Computed values

Q: What does MACE-MPA-0 (machine-learned potential) give for NiPt3Si4 (space group I4mm)?
A: The formation energy is -0.55 eV/atom.

Q: What does MACE-MPA-0 (machine-learned potential) give for InScO3 (space group R3c)?
A: The arithmetic mean of the Voigt and Reuss shear moduli is 71.38 GPa, the E_VRH is 186.7 GPa, the single-crystal elastic constant C11 is 274.4 GPa, the single-crystal elastic constant C12 is 134.2 GPa, the single-crystal elastic constant C13 is 103.9 GPa and the single-crystal elastic constant C33 is 234.2 GPa.

Task: estimate the PBE+D3(BJ) result for a two-dimensional crystal of ordered In0.5Ga0.5Se.
Answer: theoretical minimum direct band gap 1.601 eV

Task: estimate the PET-OMat-S (machine-learned potential) result for Pb2ZrTiO6 (space group P4mm) (-2.4% biaxial strain in the (001) plane).
Answer: strain energy Es 3.370 meV atom⁻¹ and average in-plane stress (tensile positive) -1.762 GPa

Task: estimate the PBE result for NdNi9Au2 (space group R-3m).
Answer: formation energy -0.10 eV/atom

Measurements on unstrained Fe2S3 (phase not stated) find a density of 4.3 g/cm³ (293 K).
Task: estimate the PBEsol result for Fe2S3 (space group R-3c) (+3% uniaxial strain along [0001]).
Answer: unit-cell parameter a 5.721 angstrom, length of lattice vector c 14.12 angstrom, mass density 5.173 g/cm^3, ⟨dNN⟩ 2.219 angstrom, shortest bond length from S to its first coordination sphere 2.219 angstrom and distance from sulfur to the furthest atom in its first coordination sphere 2.239 angstrom

Q: What does PBE give for Cu3Au-type Ag3Au?
A: The cell volume per atom is 17.8 Å³/atom.

Task: estimate the MACE-MPA-0 (machine-learned potential) result for Pt3Pd2Ni3Si4 (space group Pm) (+0.5% uniaxial strain along [001]).
Answer: strain energy Es 0.153 meV atom⁻¹ and uniaxial tensile stress (negative in compression) 0.748 GPa

Q: What does PBEsol give for SrCrO4 (space group I41/amd)?
A: The low-frequency dielectric constant is 7.5.

Task: estimate the PBEsol result for YScInN3 (space group I4mm) (-2% biaxial strain in the (100) plane).
Answer: lowest zone-centre optic mode frequency (negative when imaginary) 86.22 cm⁻¹

Q: What does HSE06@PBE give for LiAlSn2O6 (space group R3) (+2.4% biaxial strain in the (0001) plane, other dimensions held)?
A: The theoretical minimum direct band gap is 3.925 eV.

Measurements on TlSe (I4/mcm) find a volume of 28.02 Å³/atom (diffraction).
Task: estimate the PET-OMAD-S (machine-learned potential) result for tetragonal TlSe.
Answer: cell volume per atom 27.5 Å³/atom

In experiments on unstrained MgO (Fm-3m), the volume is 9.34 Å³/atom (diffraction).
Q: What does PBEsol give for wurtzite MgO (space group P63mc) (+1.5% biaxial strain in the (11-20) plane)?
A: The cell volume per atom is 12.0 Å³/atom.

Q: What does PBE give for GaAlAsSb (space group R3m) (+1.6% biaxial strain in the (0001) plane, other dimensions held)?
A: The strain energy Es is 5.636 meV atom⁻¹ and the average in-plane stress (tensile positive) is 2.038 GPa.

In the lab, GaAlO3 (alloy, R-3c) shows a band gap of 6.45 eV (film, XPS energy-loss onset).
Q: What does HSEsol give for GaAlO3 (space group Cm)?
A: The theoretical band gap is 4.94 eV.

Task: estimate the r2SCAN result for H12CuPbN2O6 (space group P-1).
Answer: effective mass of electrons 0.67 mₑ

Q: What does PBEsol give for MnZnS2 (space group Cm)?
A: The net magnetic moment μ is 0.00 Bohr magnetons per atom.

Task: estimate the PBE result for ordered Hf0.25Zr0.75O2 (space group Pmmm).
Answer: effective mass of electrons 0.85 mₑ

Task: estimate the PBE result for Na2YAuCl6 (space group Fm-3m) (at 4 GPa).
Answer: unit-cell parameter a 10.26 angstrom, mass density 3.348 g/cm^3, ⟨dNN⟩ 2.768 angstrom, shortest bond length from Cl to its first coordination sphere 2.549 angstrom, distance from chlorine to the furthest atom in its first coordination sphere 2.582 angstrom and volume change -10.23 %

Task: estimate the PET-OMat-S (machine-learned potential) result for ordered Ge0.875Si0.125 (space group P3m1).
Answer: formation energy 0.01 eV/atom

Task: estimate the PBE result for K2TaNbO6 (space group P4/mmm) (-2.4% uniaxial strain along [001]).
Answer: cell volume per atom 12.8 Å³/atom

Q: What does vdW-DF-C09 give for SrB6 (space group Pm-3m) (-1.6% uniaxial strain along [110])?
A: The lowest zone-centre optic mode frequency (negative when imaginary) is 162.7 cm⁻¹.

Task: estimate the PET-MAD-S 1.6 (machine-learned potential) result for W3Ta5 (space group P2/m).
Answer: cell volume per atom 17.1 Å³/atom

In the lab, ZnSe0.5Te0.5 (alloy, F-43m) shows a band gap of 2.12 eV.
Q: What does HSE06@PBE give for ordered ZnSe0.5Te0.5 (space group P3m1)?
A: The theoretical band gap is 1.36 eV.

Task: estimate the PBE+U result for Sr3Fe2O5F2 (space group I4/mmm).
Answer: maximum local spin moment 4.160 Bohr magnetons

Task: estimate the PBEsol result for HgBa2CoO4 (space group P4/mmm).
Answer: mass density 7.107 g/cm^3, ⟨dNN⟩ 2.148 angstrom, unit-cell parameter a 3.756 angstrom, length of lattice vector c 9.907 angstrom and average of the 4 shortest interatomic distances from the Co site 1.878 angstrom

Q: What does SevenNet-l3i5 (machine-learned potential) give for ordered Ga0.75Al0.25N (space group Cm) (-1% biaxial strain in the (010) plane)?
A: The strain energy Es is 2.493 meV atom⁻¹ and the average in-plane stress (tensile positive) is -3.501 GPa.

Task: estimate the SevenNet-0 (machine-learned potential) result for FeCoPtMn (space group Pmmm) (remark: not the ground state).
Answer: cell volume per atom 12.4 Å³/atom

Experiment gives unstrained Cr3Ge (cubic, Pm-3n) a density of 7.68 g/cm³.
Task: estimate the PBE result for Cr3Ge (space group Pm-3n) (-1% biaxial strain in the (001) plane).
Answer: mass density 7.988 g/cm^3, ⟨dNN⟩ 2.343 angstrom, shortest bond length from Cr to its first coordination sphere 2.264 angstrom, distance from chromium to the furthest atom in its first coordination sphere 2.812 angstrom and relative change in the (001) interplanar spacing 0.618 %

Q: What does PBE+D3(BJ) give for ordered AlSe0.75S0.25 (space group P3m1) (+2.4% biaxial strain in the (0001) plane)?
A: The effective mass of electrons is 0.45 mₑ.

Task: estimate the PBE result for ZnCdSSe (space group Pm) (+1% uniaxial strain along [010]).
Answer: effective mass of electrons 0.10 mₑ

Q: What does PBEsol give for MgCo3O4 (space group P3m1) (remark: doubtful)?
A: The spin polarization near the Fermi level is -72.15 %.